Computed values

Bi2O3 in P42/mcm by LDA => atomic volume 16.5 A^3/atom; vs experimental value: Bi2O3 (P-421c): volume 16.91 Å³/atom (diffraction)